When In₆S₇ (space group P2₁/m, #11) is calculated with revPBE, the calculated band gap is 0.56 eV. Experimentally, In6S7 (P21/m) has a band gap of 0.93 eV (optical band-edge spectroscopy).